First-principles data

MACE-MPA-0 (machine-learned potential) predicts that Hg2SeTe (R3m) (at 3 GPa) has a volume of 32 Å³/atom.
GGA-PBE predicts that TaRu (P4/mmm) (+1% biaxial strain in the (001) plane) has a volume of 16 Å³/atom. In experiments on unstrained TaRu (P4/mmm), the volume is 15.96 Å³/atom (diffraction).
DFT-LDA predicts that pyrite-type CdSe2 (Pa-3) has a volume of 23 Å³/atom.
GGA-PBE gives BaPd5 (P6/mmm) a volume of 20 Å³/atom.
CHGNet 0.3.0+D3(BJ) (machine-learned potential) predicts that perovskite rubidium manganese fluoride (Pm-3m) ((001) plane strained biaxially by +1.6%) has a volume of 16 Å³/atom.
PBE+D3(BJ) predicts that 1T-tin diselenide ((0001) plane strained biaxially by -1.5%) has a volume of 25 Å³/atom. In experiments on unstrained SnSe2 (P-3m1), the volume is 25.73 Å³/atom (diffraction).
GGA-PBEsol gives molybdenum dioxide (MoO2) (Fm-3m) a volume of 10 Å³/atom. Experimentally, MoO2 (P21/c) has a volume of 10.83 Å³/atom (diffraction).
GGA-PBEsol predicts that Sr2HfSnO6 (P4/mcc) has a volume of 13 Å³/atom.
GGA-PBE predicts that ordered Sn0.625Si0.375 (P3m1) (at a pressure of 2 GPa) has a volume of 29 Å³/atom.
MACE-MPA-0 (machine-learned potential) predicts that HfZr2Nb2N5 (R3m) has a volume of 12 Å³/atom.
GGA-PBEsol predicts that ordered LiCa2Zn0.5Cd0.5 (R-3m) ((0001) plane strained biaxially by -3%) has a volume of 26 Å³/atom.
r²SCAN gives tin carbide (SnC) (P63mc) a volume of 16 Å³/atom.
GGA-PBEsol predicts that Ba2SrTi3O9 (Cmmm) ((001) plane strained biaxially by +1.5%) has a volume of 13 Å³/atom.
MACE-MPA-0 (machine-learned potential) gives B1 magnesium selenide a volume of 21 Å³/atom.
GGA-PBE predicts that Fe2PtPd (Pmmm) has a volume of 14 Å³/atom.
MACE-MPA-0 (machine-learned potential) gives K3PCl6 (Fm-3m) a volume of 31 Å³/atom.
PET-MAD-S 1.6 (machine-learned potential) predicts that Al3AsSb2 (Imm2) ((001) plane strained biaxially by -2%) has a volume of 27 Å³/atom.
PET-OMat-S (machine-learned potential) predicts that Mg3CuO4 (Pm-3m) ((001) plane strained biaxially by +1%) has a volume of 10 Å³/atom.
PET-OMat-S (machine-learned potential) gives VTi2ZrN4 (P2/m) ((010) plane strained biaxially by -1%) a volume of 10 Å³/atom.
r²SCAN gives Hf3SiNb2N6 (P-3m1) a volume of 11 Å³/atom.
GGA-PBE predicts that Li2AgSn (F-43m) has a volume of 18 Å³/atom. Experimentally, Li2AgSn (F-43m) has a volume of 17.58 Å³/atom (diffraction).
rev-vdW-DF2 predicts that GaAlBN3 (Cm) (at 8 GPa) has a volume of 9 Å³/atom.
EAM (force field) predicts that Zr2Ag (Cmmm) has a volume of 21 Å³/atom. Experimentally, Zr2Ag (I4/mmm) has a volume of 21.08 Å³/atom (diffraction).
PET-OMat-S+D3(BJ) (machine-learned potential) gives SnSSe (P63mc) ((0001) plane strained biaxially by +0.8%) a volume of 24 Å³/atom.